TiMnFePt in F-43m, +2.25% biaxial strain in the (001) plane by r2SCAN (remark: doubtful) -> density of electronic states g(E) within roughly 0.2 eV on either side of the Fermi level 0.549 states/eV per atom, average Fermi velocity 2.901 10⁵ m/s, electron spin polarization in an energy window around EF -16.63 %, maximum local spin moment 3.776 μB, local orbital moment on the most magnetic species 0.027 μB, E(ε) − E(0) 7.327 meV atom⁻¹
CsRbCdNiF6 in F-43m, alternating spin-up and spin-down (111) planes by r2SCAN -> calculated electronic band gap 3.24 eV
RbOsF6 in R-3m by AM05 -> total magnetic moment per atom 0.38 Bohr magnetons per atom
γ''-NbNi3 in I4/mmm, -1.5% (001) biaxial strain by TM -> density of electronic states g(E) within roughly 0.2 eV on either side of the Fermi level 0.418 states/eV per atom, average Fermi velocity 4.009 10⁵ m/s
LiYbTe2 in Fd-3m by HSE06 (remark: doubtful: two programs disagree under PBEsol; 4f levels left out) -> calculated electronic band gap 1.62 eV
Cu2InBi2 in P21/m, at the lattice parameters of Au2InBi2 by PBEsol -> ⟨dNN⟩ 2.747 angstrom, mean first-shell distance at the Cu site 2.917 angstrom
Ti5MoCu2 in I4/mmm by MACE-MPA-0 (machine-learned potential) -> atomic volume 15.6 Å^3/atom
LiSr2AgP2 in Pmmn by PET-OMat-S (machine-learned potential) -> atomic volume 23.1 Å^3/atom
Ta3TiO8 in I-42m by r²SCAN+D3(BJ)-ATM (remark: doubtful: it includes the strain energy of another functional's geometry) -> formation energy per atom -2.86 eV per atom
Zr2Ni4ZnAl in P-3m1 by r²SCAN-L -> atomic volume 14.5 Å^3/atom
CO2 in Pbcn by r²SCAN+D3(BJ) (remark: doubtful: two programs disagree under rVV10) -> atomic volume 14.3 Å^3/atom [measured: CO2 (Pa-3): volume = 14.82 Å³/atom (150 K, diffraction)]
Ag3Pd3InSb in Imm2, ε_biax = +2.4% in the (010) plane, all other strains zero by vdW-DF3-opt2 -> calculated electronic band gap 0.00 eV